Simulation summary

## MgBe<sub>2</sub>Se<sub>3</sub> (Cmc2<sub>1</sub>, orthorhombic)
r²SCAN+rVV10 results
density: 3.93 g/cm³
energy above competing phases: 39 meV/atom
cohesive energy: 4.03 eV/atom

## CrWCl6 (P-31m)
r²SCAN+U+rVV10 results
volume: 24.4 Å³ per atom

## CaMnP2 (I-42d)
PBE results
energy of formation: -0.49 eV per atom

## Li<sub>9</sub>Np<sub>2</sub>N<sub>8</sub> (I4/mmm, tetragonal)
r2SCAN results
energy of formation: -0.75 eV per atom

## Fr2KYCl6 (P-3m1)
r²SCAN0 results
volume: 39.0 Å³ per atom

## FePdF<sub>5</sub> (C222<sub>1</sub>, orthorhombic)
r²SCAN+U results
energy of formation: -2.08 eV per atom

## K<sub>2</sub>Si<sub>5</sub>S<sub>11</sub> (P1, triclinic)
r²SCAN+rVV10 results
density: 2.14 g/cm³
energy above competing phases: 64 meV/atom
cohesive energy: 4.22 eV/atom

## Co2Th3Te4 (I-42d)
PBE results
density: 10.06 g/cm³
energy above competing phases: 38 meV/atom
cohesive energy: 5.17 eV/atom
states at Fermi level: 0.89 per eV per atom

## LaCrS<sub>3</sub> (Cmcm, orthorhombic)
r2SCAN results
net moment: 0.60 μB per atom

## pyrite-type RuTe<sub>2</sub>
r2SCAN results
density: 8.85 g/cm³
cohesive energy: 4.00 eV/atom
lab value: density = 9.066 g/cm³ (pyrite)

## Na<sub>2</sub>BaP<sub>4</sub>O<sub>12</sub> (P4/nbm, tetragonal)
r2SCAN results
net moment: 0.00 μB per atom

## BaAl<sub>2</sub>Ge<sub>2</sub> (I4/mmm, tetragonal)
PBE results
calculated band gap: 0.00 eV

## Nb<sub>5</sub>Co<sub>9</sub>Ga<sub>3</sub>Ge<sub>2</sub> (R3m, rhombohedral)
r2SCAN results
remark: the magnetic order is undecided
largest atomic moment: 1.41 μB
magnetisation: 0.41 T
size of the spin polarisation at Fermi level: 100 %
lead of parallel spins over the best other order: 1 meV per magnetic atom

## MgV<sub>4</sub>O<sub>5</sub> (I4/m, tetragonal)
r2SCAN results
calculated band gap: 1.37 eV

## chalcopyrite CuGaTe<sub>2</sub>
HSEsol results
energy of formation: -0.40 eV per atom
lab value: formation enthalpy = -168.2 kJ/mol, or -0.4358 eV/atom

## YCrO<sub>4</sub> (I4<sub>1</sub>/amd, tetragonal)
constrained RPA (on PBEsol's bands without spin) results
repulsion U in the frontier d bands by constrained RPA: 3.4 eV
Hund's coupling J in the frontier d bands by constrained RPA: 0.37 eV
ratio U/W of the frontier d bands by constrained RPA: 3.09
ratio of the cost of moving an electron between two ions to its orbitals' spread by hopping: 3.63

## Li<sub>2</sub>MnF<sub>5</sub> (C2/c, monoclinic)
PBE results
bulk modulus: 47 GPa

## orthorhombic ZnGeN<sub>2</sub>
r2SCAN results
volume: 11.4 Å³ per atom
lab value: volume = 11.40 Å³/atom (diffraction)

## Ba<sub>2</sub>LaTaO<sub>6</sub> (I4/m, tetragonal)
HSE06 results
calculated band gap: 5.11 eV

## TiH (Ibam, orthorhombic)
r2SCAN results
density: 4.12 g/cm³
energy above competing phases: 33 meV/atom
cohesive energy: 3.90 eV/atom
states at Fermi level: 0.69 per eV per atom

## Lu<sub>5</sub>Si<sub>3</sub>B (P6<sub>3</sub>/mcm, hexagonal)
r2SCAN results
calculated band gap: 0.00 eV

## LaIr<sub>3</sub>Si<sub>2</sub> (Imma, orthorhombic)
PBE results
energy of formation: -0.95 eV per atom

## Rb2KCuCl6 (P21/c)
r²SCAN+rVV10 results
density: 2.87 g/cm³
energy above competing phases: 45 meV/atom
cohesive energy: 3.09 eV/atom

## TiCoGa (P-62m, hexagonal)
PBE results
shear modulus: 65.3 GPa
Young's modulus: 172 GPa